DFT results

β-chromic phosphate (space group Cmcm), biaxially strained by +1.5% in the (001) plane | MACE-MPA-0 (machine-learned potential) (remark: not the ground state) | volume 11.0 Å³/atom; vs experiment: unstrained CrPO4 (Imma): volume 11.74 Å³/atom (diffraction)
NbMoC₂ (space group Pmm2) | LDA | volume 10.6 Å³/atom
zinc telluride (ZnTe) | GGA-PBE | volume 29.5 Å³/atom; vs experiment: volume 28.22 Å³/atom (diffraction)
rock-salt LuS (space group Fm-3m), -2% biaxial strain in the (110) plane | GGA-PBEsol | volume 18.3 Å³/atom; vs experiment: unstrained LuS (Fm-3m): volume 18.82 Å³/atom (diffraction)